CuHg2GaSe4 (space group I-4) / r2SCAN+rVV10 / crystallographic density D$_x$: 7.07 g/cm³ / energy relative to the most stable decomposition products: 10 meV/atom / E$_{coh}$ per atom: 2.83 eV atom⁻¹
huanzalaite (MgWO$_4$), gap: HSE06, wavelength: 589, thickness: 500 / r2SCAN with independent particles and HSE06's gap, where absorption reaches 1 per μm (remark: by direct transitions alone, 0.08 eV above the indirect gap) / absorption onset (α = 1 μm⁻¹): 5.02 eV
Mg3HgTe4 (space group I-42m) / r2SCAN+rVV10 / theoretical direct band gap: 1.92 eV
NbV3O8 (space group Cm) / r2SCAN+U / compression modulus: 166 GPa
Sr$_6$ScAl(BO$_3$)$_6$ (space group R$\bar{3}$) / r2SCANh / theoretical direct band gap: 6.50 eV / crystallographic density D$_x$: 4.21 g/cm³ / energy relative to the most stable decomposition products: -16 meV/atom
MgRu4Si3 (space group Im-3m), (211) surface / r2SCAN meta-GGA / surface energy σ: 2.3 J/m2
Ag$_2$MgGeTe$_4$ (space group I$\bar{4}$) / r2SCAN meta-GGA / r2SCAN high-frequency relative permittivity: 9.90
spinel CoFe2O4 (space group Fd-3m) / r2SCAN meta-GGA / MFP below which phonons contribute 50% of κ$_{lat}$ at 300 K (r²SCAN, BTE): 104.2 nm / four-phonon scattering fraction for heat-carrying modes at 300 K from the Boltzmann transport equation with r2SCAN: 7.0 %
TiNb$_3$S$_6$ (space group P6$_3$22), element: Ti / PBEsol+U+V (U and V by linear response) / highest PBEsol+U+V on-site magnetic moment: 0.87 Bohr magnetons
Zn2SiO4 (space group I-42d) / HSE06 hybrid DFT / theoretical E$_g$: 4.7 eV; vs experiment: Zn2SiO4 (willemite, R-3): band gap 5.4 eV
Sc5Ge4 (space group Pnma), no spin / r2SCAN meta-GGA / E$_{form}$: -0.9 eV atom⁻¹
La$_3$SbN$_2$ (space group P2$_1$/m) / r2SCAN meta-GGA / compression modulus: 34 GPa
BiNbO$_4$ (space group Pbcn) / r2SCAN+rVV10 / mean atomic volume: 14 Å^3/atom; vs experiment: BiNbO4 (P-1): volume 13.55 Å³/atom (diffraction)
BaGe2O5 (space group C2/c) / r2SCAN meta-GGA / splitting between the lowest and next conduction bands at the conduction band minimum: 0.84 eV / minimum VB1–VB2 splitting over states near the VBM: 0.00 eV / lowest hole effective mass in any crystal direction: 2.38 m_e / largest principal effective mass of holes: 42.15 m_e / depth of the highest opposite-spin valence state below the valence band maximum: 0.00 eV / separation ΔE between the top valence band and the next lower band at the hole band edge: 0.04 eV
AgMgGaTe$_3$ (space group Cm) / r2SCAN meta-GGA / r2SCAN high-frequency relative permittivity: 7.93
pyrochlore La$_2$Ce$_2$O$_7$, element: O / r2SCAN, initial state alone / mean initial-state E$_B$(O 1s): 526.21 eV / range of initial-state O 1s binding energies across sites: 0.33 eV
AlB$_2$ (space group P6/mmm) / r2SCAN, at 300 K with vibrations / V(300 K) from r2SCAN with phonon contributions: 8.61 Å^3/atom
ScB$_3$O$_6$ (space group C2) / r2SCAN, of the electrons alone, at long wavelengths / double refraction: 0.110 / index of refraction (n): 1.660
cubic ZnTe / r2SCAN+rVV10, harmonic / one-dimensional root-mean-square displacement of tellurium at 298 K from dispersion-corrected r2SCAN: 0.1035 Å
Na7Cd5 (space group C2/m) / r2SCAN+rVV10 / mean atomic volume: 27 Å^3/atom
NaMg$_3$(HAsO$_4$)$_2$(AsO$_4$) (space group C2/c) / r2SCANh (remark: without LO-TO splitting) / highest-frequency Γ mode without LO–TO splitting: 2157 cm⁻¹
Cs$_2$SiSe$_4$ (space group C2/m), (001) facet / r2SCAN meta-GGA / surface energy σ: 0.1 J/m2
Sc$_5$Te$_8$ (space group C2/m) / r2SCAN+rVV10 / compression modulus: 39 GPa
GaAlSb2 (space group R3m) / evGW0 / theoretical E$_g$: 1.2 eV